ZnCoGe2O6 (space group P-1) / HSE06 hybrid DFT / theoretical Eg 3.0 eV
FrCuS (space group Cmcm) / r²SCAN+rVV10 / theoretical Eg 1.7 eV
CeNa₂As₂ (space group P3̄m1) / HSE06 hybrid DFT / theoretical Eg 1.2 eV
MgCuLiF₆ (space group P4₂nm) / r2SCAN meta-GGA / theoretical Eg 2.3 eV
VLaSb₃ (space group Pbcm) / r²SCAN+rVV10 / theoretical Eg 0.0 eV; vs experiment: band gap 0 eV (metallic, no gap)
NaTl2AgI4 (space group P2/m) / HSE06 hybrid DFT / theoretical Eg 2.8 eV
Co₂Hf₆N (space group P2₁/c) / r2SCAN meta-GGA / theoretical Eg 0.0 eV
CuRb₃Se₂ (space group R3̄c) / r²SCAN+rVV10 / theoretical Eg 2.1 eV